First-principles data

CdMg3Se3Te (R3m, rhombohedral) was studied in DFT (PBEsol), where its average volume per atom equals 28.2 Å³ per atom.
Within SevenNet-l3i5 (machine-learned potential), RbZn2BO3Br2 (R32, rhombohedral) is found to have an average volume per atom of 24.6 Å³ per atom.
Within r2SCAN meta-GGA, Mg3SnSe4 (P4/mmm) (on the lattice of Mg3SnS4) (remark: without LO-TO splitting) is found to have a highest Γ-point phonon frequency of 327 cm^-1.
SrO2 (strontium peroxide) (P42/mnm, tetragonal) was studied in BEEF-vdW, where its calculated band gap equals 3.19 eV.
Within r2SCAN+D3(BJ), Te4Bi3AsSe2 (Cm, monoclinic) is found to have a crystal density of 7.215 g/cc, a ⟨dNN⟩ of 2.920 Å, a lattice parameter a of 20.54 Å, a lattice constant b of 4.213 Å, a c-axis length of 7.341 Å and a β (conventional cell) of 96.88 deg.
Mg4STeSe2 (Amm2, orthorhombic) was studied in SevenNet-l3i5 (machine-learned potential), where its G_VRH equals 18.38 GPa, its VRH Young's modulus equals 48.20 GPa, its highest zone-center phonon frequency of the computed cell equals 303.9 cm^-1, its energy of mixing ΔE_mix (reference states: Mg4STe3 and Mg4SSe3, both in space group Amm2) equals 13.34 meV per atom, its Poisson's ratio (Voigt–Reuss–Hill average) equals 0.311 and its longitudinal wave speed cL in a polycrystal equals 4.640 km s⁻¹.
CaGeAs2 (I-42d, tetragonal) was studied in r2SCAN meta-GGA, where its crystal density equals 4.246 g/cc, its ⟨dNN⟩ equals 2.549 Å, its lattice parameter a equals 6.907 Å, its c-axis length equals 8.610 Å and its average nearest-neighbor distance at the 4-coordinate Ca site equals 2.970 Å.
CsRb2YI6 (R3) was studied in SOGGA, where its bulk modulus K equals 9 GPa.
MgY2Rh (P4/mmm) was studied in OFR2 (remark: doubtful), where its mean carrier speed at the Fermi energy equals 3.637 10⁵ m/s.
Within HSE06 hybrid DFT, HfTiVInC (Pmmm, orthorhombic) is found to have an average volume per atom of 15.5 Å³ per atom.
Ag4AuSn (C2, monoclinic) (uniaxial [001] strain of -1.2%) was studied in PET-MAD-S 1.6 (machine-learned potential), where its lowest Γ-point phonon frequency excluding acoustic modes (imaginary reported as negative) equals 59.12 cm^-1.
RhRuAl2 (Fm-3m, cubic) was studied in PET-OMAD-S (machine-learned potential), where its average volume per atom equals 13.1 Å³ per atom.
Within MACE-MPA-0 (machine-learned potential), Pb2HfSnO6 (Imm2, orthorhombic) is found to have an average volume per atom of 15.7 Å³ per atom.
K2S (potassium sulphide) (Fm-3m, cubic) (uniaxial [111] strain of +1%) was studied in WC, where its strain energy equals 0.090 meV per atom and its uniaxial stress (tension positive) equals 0.230 GPa.
Within r2SCAN meta-GGA, MgCdZnSeS2 (C2, monoclinic) is found to have a crystal density of 4.063 g/cc, a ⟨dNN⟩ of 2.436 Å, a lattice parameter a of 5.714 Å, a lattice constant b of 17.28 Å, a c-axis length of 5.716 Å and a β (conventional cell) of 90.10 deg.
Within EAM (force field), 4H-Ag (P63/mmc) (-2.4% uniaxial strain along [11-20]) is found to have a strain energy of 3.611 meV per atom and a uniaxial stress (tension positive) of -2.981 GPa.
KNaZnTe2 (I-4m2, tetragonal) was studied in DFT (PBEsol) (remark: doubtful), where its one-third of the trace of the high-frequency dielectric tensor equals 6.696 and its directionally averaged long-wavelength refractive index equals 2.588.
RhGa2 (I4/mcm, tetragonal) was studied in PET-OMAD-S (machine-learned potential), where its lowest Γ-point phonon frequency excluding acoustic modes (imaginary reported as negative) equals 63.31 cm^-1.
Within DFT (PBEsol), Ga2AlNSb2 (Imm2) is found to have a lowest Γ-point phonon frequency excluding acoustic modes (imaginary reported as negative) of 43.07 cm^-1.
Hf3NbCN3 (Pm-3m, cubic) was studied in DFT (PBEsol), where its average volume per atom equals 11.4 Å³ per atom.
Pt3Rh (Pm-3m, cubic) (at 4 GPa) was studied in HSE12s+SOC (remark: without LO-TO splitting), where its highest Γ-point phonon frequency equals 216 cm^-1.
BaSrTe2 (P4/mmm, tetragonal) was studied in HSE06 hybrid DFT, where its calculated smallest direct gap equals 2.403 eV.
Hg2SiSe2S2 (P1, triclinic) was studied in r2SCAN meta-GGA, where its directionally averaged hole effective mass (harmonic mean) equals 0.898 m_e, its highest zone-center phonon frequency of the computed cell equals 500.8 cm^-1 and its energy of mixing ΔE_mix (reference states: Hg2SiS4 and Hg2SiSe4, both in space group I-4) equals 1.338 meV per atom.
Within HSE03+SOC, Sc2Si (Cmcm, orthorhombic) (in the unit cell of Y2Si) is found to have a DOS within ~0.2 eV of EF of 0.411 states/eV per atom.
YOF (yttrium oxyfluoride) (F-43m, cubic) (in the unit cell of LaOF) was studied in r2SCAN meta-GGA, where its lowest Γ-point phonon frequency excluding acoustic modes (imaginary reported as negative) equals 117.2 cm^-1.
Within HISS, La2NiPdMn2Ge4 (C222) (remark: doubtful) is found to have an average volume per atom of 19.2 Å³ per atom.
Within r2SCAN meta-GGA, LaY2AlN (P4/mmm, tetragonal) is found to have an average volume per atom of 23.4 Å³ per atom.
MgZn3Te4 (P-43m, cubic) ((110) biaxial strain, ε = -3%) was studied in optB86b-vdW, where its calculated smallest direct gap equals 1.227 eV. Experimentally, unstrained MgZn3Te4 (alloy, F-43m) has a band gap of 2.4 eV (UV-vis-NIR transmittance).
Within BEEF-vdW, AgIn5 (P-62m, hexagonal) is found to have a DOS within ~0.2 eV of EF of 0.453 states/eV per atom.
3C-silicon carbide was studied in AM05, where its average volume per atom equals 10.4 Å³ per atom. Measurements on it find a volume of 10.35 Å³/atom (diffraction).
LaPd2Ag3 (P6/mmm, hexagonal) was studied in HSE06 hybrid DFT, where its lowest Γ-point phonon frequency excluding acoustic modes (imaginary reported as negative) equals 39.84 cm^-1.
galena (lead(II) sulfide) (Fm-3m, cubic) (uniaxial [110] strain of +1%) was studied in MACE-MPA-0 (machine-learned potential), where its strain energy equals 0.434 meV per atom and its uniaxial stress (tension positive) equals 0.513 GPa.